Computed values

[GFN1-xTB (tight binding)] Ga3PAs2 [P3m1, trigonal], P3m1 ordering, 33% unlike pairs: energy relative to the P63mc ordering = -0.557 meV per atom
[PET-OMAD-S (machine-learned potential)] A15 Nb3Pt [Pm-3n, cubic], -1.5% biaxial strain parallel to (111): mean atomic volume = 16.7 A^3/atom; vs measured: unstrained Nb3Pt (Pm-3n): volume = 17.13 Å³/atom (diffraction)
[r²SCAN] Si2N2O [Cmc21]: computed electronic band gap = 5.45 eV
[MACE-MPA-0 (machine-learned potential)] TiTaAl2 [C2/m, monoclinic] (remark: without LO-TO splitting): ω_max(Γ) = 290 1/cm
[HSE06@PBE] LiHS [Ama2, orthorhombic]: computed electronic band gap = 4.59 eV
[GGA-PBEsol] Bi2FeAlO6 [P4/mmm, tetragonal]: electronic DOS in a window of about ±0.2 eV centered on the Fermi energy = 0.309 states/eV per atom, near-EF spin polarization = -58.55 %
[SevenNet-l3i5 (machine-learned potential)] PbCaW2S6 [P4/mmm, tetragonal] (remark: without LO-TO splitting): ω_max(Γ) = 487 1/cm
[GGA-PBE] Li2PbTiO4 [I-4m2], at 2 GPa: directional harmonic mean hole mass ⟨1/mh*⟩⁻¹ = 0.701 m_0
[rVV10] 2H-MoTe2 [P63/mmc, hexagonal], +1.2% [1-100] uniaxial strain: lowest q = 0 optical phonon frequency ν_opt (minus sign if imaginary) = 22.52 1/cm
[MACE-MPA-0 (machine-learned potential)] CdZnSn4O10 [Amm2]: mean atomic volume = 14.1 A^3/atom
[AM05] Cd4S2SeTe [P3m1, trigonal] (remark: doubtful: the gap is so narrow that the bands may be crossed or inverted): computed smallest direct gap = 0.026 eV
[GGA-PBEsol] AgCu4NiSn2 [Amm2], -0.5% biaxial strain in the (100) plane: mean atomic volume = 14.3 A^3/atom
[MACE-MPA-0 (machine-learned potential)] InGa2Sb3 [R3, rhombohedral]: mean atomic volume = 31.8 A^3/atom
[GGA-PBEsol] In5AlP6 [P-4m2, tetragonal], pressurized to 6 GPa: a = 4.013 Å, lattice parameter c = 16.96 Å, volumetric mass density = 4.784 g cm⁻³, avg. NN distance rNN = 2.443 Å, shortest In–X distance (X in the first shell) = 2.476 Å, maximum first-shell In–neighbour separation r_max = 2.485 Å
[GGA-PBE] Sr3FeIrO6 [R-3c, rhombohedral]: magnetization M = 0.45 μB/atom
[PET-OMAD-S (machine-learned potential)] PbMoCSn [Pmm2]: mean atomic volume = 21.6 A^3/atom
[GGA-PBE] MoZrN2 [P-6m2, hexagonal]: second-order elastic constant C33 = 405.8 GPa, second-order elastic constant C44 = 133.0 GPa, ν (Hill average) = 0.299, aggregate compressional wave velocity VP = 7.470 km s⁻¹, polycrystalline transverse sound velocity = 4.000 km s⁻¹, Debye characteristic temperature from elastic data = 597.9 K
[GGA-PBEsol] LaYSc2O6 [P-3m1], +5.4% shear strain between [11-20] and [0001] (remark: doubtful): directional harmonic mean hole mass ⟨1/mh*⟩⁻¹ = 1.663 m_0
[r²SCAN+D3(BJ)] AlB7N8 [Cm], at 1 GPa: mean atomic volume = 9.3 A^3/atom
[WC] Sc3PbC [Pm-3m]: bulk modulus B = 105 GPa
[HSE06] MoReS2Se2 [P-6m2]: computed electronic band gap = 0.00 eV
[r²SCAN] Ta2W2MoS10, 2D sheet: electron work function = 5.91 eV
[GGA-PBEsol] Ni4GeSi [Pmc21]: a = 3.742 Å, unit cell dimension b = 7.108 Å, lattice parameter c = 4.984 Å, volumetric mass density = 8.404 g cm⁻³, avg. NN distance rNN = 2.319 Å, shortest Si–X distance (X in the first shell) = 2.279 Å
[MACE-MPA-0 (machine-learned potential)] Cd2SSe [P4/mmm, tetragonal] (remark: without LO-TO splitting): ω_max(Γ) = 188 1/cm
[WC] CaFeSi2O6 [C2/c]: magnetization M = 0.40 μB/atom
[AM05] GeSiO4 [P63mc, hexagonal] (remark: doubtful): directional harmonic mean hole mass ⟨1/mh*⟩⁻¹ = 1.714 m_0
[HSE06] AlInO3 [R-3c, rhombohedral], lattice fixed to that of ScInO3: computed electronic band gap = 2.57 eV
[r²SCAN] GeBi3SbS7 [P3m1]: electron band mass = 0.26 m_0
[r²SCAN] Ta3NbRu4 [Pmmm, orthorhombic], pressurized to 3 GPa: computed electronic band gap = 0.00 eV
[r²SCAN] ZnSiN2 [R3m]: second-order elastic constant C13 = 91.18 GPa, second-order elastic constant C33 = 381.5 GPa, second-order elastic constant C44 = 81.05 GPa, ν (Hill average) = 0.275, aggregate compressional wave velocity VP = 8.171 km s⁻¹, polycrystalline transverse sound velocity = 4.555 km s⁻¹
[PET-MAD-S 1.6 (machine-learned potential)] Ga3AlPSb3 [Cm, monoclinic]: bulk modulus B = 54 GPa
[GGA-PBEsol] GeSi2O6 [C2, monoclinic], +1.5% [001] uniaxial strain (remark: doubtful): directional harmonic mean hole mass ⟨1/mh*⟩⁻¹ = 3.705 m_0